Computed values

orthorhombic Hf3GeC (space group Cmcm, no. 63) was studied in r2SCAN, where its enthalpy of formation equals -0.87 eV per atom.
Within r2SCAN, Sc4Ag3Zn (space group P4/mmm) is found to have a mean atomic volume of 19.6 Å^3/atom.
monoclinic IrInO4 (space group P2/c, no. 13) was studied in r2SCAN, where its enthalpy of formation equals -1.17 eV per atom.
triclinic V15TiO24 (space group P1, no. 1) was studied in PBEsol+U (remark: without LO-TO splitting), where its highest Γ-point phonon frequency equals 651 1/cm.
NaCd2InTe4 (space group I-42m) was studied in PBEsol, with the gap widened to HSE06's, where its ion-clamped dielectric constant (E_g increased to the HSE06 value) equals 6.5 and its static relative permittivity ε_r with the bandgap opened to match HSE06 equals 9.7.
the orthorhombic Sn4AuK3(1 2 0) surface (space group Pmmn, no. 59) was studied in r2SCAN+rVV10, where its surface energy per unit area equals 0.34 J/m^2.
GdCo2 (space group Fd-3m) was studied in r2SCAN, where its density equals 9.74 g cm⁻³, its energy above the convex hull of competing phases equals 10 meV atom⁻¹, its cohesive energy (E_coh) equals 4.55 eV per atom and its DOS at the Fermi level equals 1.01 per eV per atom. In the lab, it shows a density of 9.6 g/cm³.
Within anisotropic Eliashberg theory in r2SCAN, trigonal Tm3N2S (space group P-3m1, no. 164) is found to have a superconducting transition temperature from anisotropic Eliashberg theory with the r2SCAN functional of 0.0 K.
monoclinic RuBa3O6 (space group P21/c, no. 14) was studied in r2SCAN, where its shear modulus μ equals 19 GPa and its modulus of elasticity equals 54 GPa.
Within r2SCAN+rVV10, rhombohedral ordered GeTe0.875S0.125 (space group R3m, no. 160) is found to have a mean linear thermal expansion coefficient at 300 K within the full quasi-harmonic approximation (r2SCAN) of 15.5 ×10⁻⁶ K⁻¹ and a percentage of the positive CTE contribution offset by negative-Grüneisen modes at 300 K (r2SCAN) of 2 %.
Within r2SCAN+rVV10, the monoclinic Ba4AsSBr2(1 1 1) surface (space group P2/m, no. 10) is found to have a work function of 1.52 eV.
K3Na(SO4)2 (space group P-3m1) was studied in r2SCAN+rVV10, where its enthalpy of formation equals -2.08 eV per atom.
monoclinic ordered ZnSiSb0.5As1.5 (space group C2, no. 5) was studied in perturbation theory (r2SCAN), where its ion-clamped dielectric constant passed to AMSET equals 12.0.
The (312) surface of Ca5Au2 (space group C2/c) was studied in r2SCAN+rVV10, where its work function equals 2.92 eV.
Within HSE06, cubic Zn4B6O13 (space group I-43m, no. 217) is found to have a calculated min. direct gap of 5.65 eV. Experiment gives it a band gap of 5.82 eV (powder, absorption spectroscopy).
Within r2SCAN+U, BaCu(PO4)F (space group P212121) is found to have a mean atomic volume of 13.0 Å^3/atom.
Within r2SCAN+rVV10, rhombohedral ordered GeTe0.5Se0.5 (space group R3m, no. 160) (temperature: 300) is found to have a phonon thermal conductivity along the c axis at 300 K from r2SCAN Boltzmann transport calculations of 1.37 W m⁻¹ K⁻¹. Measurements on GeTe0.5Se0.5 (alloy, R3m) find a thermal conductivity of 1 W/(m K) (300 K, less the electrons' part).
Within r2SCAN+rVV10, rhombohedral BiY2Se (space group R-3m, no. 166) is found to have a current spin polarization (I_maj − I_min)/(I_maj + I_min) of 0.00 %, an rms Fermi velocity of 6.19 10⁵ m/s, a minimum plasma frequency over all directions of 3.65 eV, a ρλ product of 20.5 10⁻¹⁶ Ω m², a resistivity × electron MFP, best axis of 19.4 10⁻¹⁶ Ω m² and a ρλ along the worst axis of 23.0 10⁻¹⁶ Ω m².
The (213) surface of BeCdGe2Sb4 (space group I-4) was studied in r2SCAN (remark: may be polar), where its surface energy per unit area equals 0.62 J/m^2.
Within Boltzmann equation in r2SCAN+rVV10, MgBeTe2 (space group I-42d) is found to have a coherence fraction κ_C/(κ_P + κ_C) at 300 K from r2SCAN BTE calculations of 0.73 %, a κ_ph anisotropy ratio (max/min, 300 K, r2SCAN-BTE) of 1.13, a lowest directional κ_L at 300 K (r2SCAN, phonon BTE) of 14.19 W m⁻¹ K⁻¹, an average frequency-normalised phonon linewidth at 300 K (Boltzmann transport, r2SCAN) of 0.49 % and a direction-averaged lattice thermal conductivity κ_L at 300 K from dispersion-corrected r2SCAN of 15.38 W m⁻¹ K⁻¹.
orthorhombic Al6Sr2O11 (space group Pnnm, no. 58) was studied in PBE0, where its calculated min. direct gap equals 6.70 eV, its calculated band gap with SOC equals 6.70 eV, its density equals 3.79 g cm⁻³ and its energy above the convex hull of competing phases equals 0 meV atom⁻¹.
orthorhombic ordered Hg0.25Zn0.75Te (space group Pmn21, no. 31) was studied in r2SCAN+rVV10, where its lowest Γ-point optical vibrational wavenumber equals 26 1/cm and its top of the phonon spectrum at Γ with the LO–TO correction applied equals 202 1/cm.
the hexagonal chromium tribromide(10-10) surface (space group P63/mcm, no. 193) was studied in r2SCAN+U+rVV10, where its surface energy per unit area equals 0.12 J/m^2.
Within r2SCAN, with independent particles, hexagonal Cd2Ag3Ba (space group P6/mmm, no. 191) is found to have an imaginary refractive index k of the film at 248 nm of 1.54 and a n_film(248 nm) of 1.32.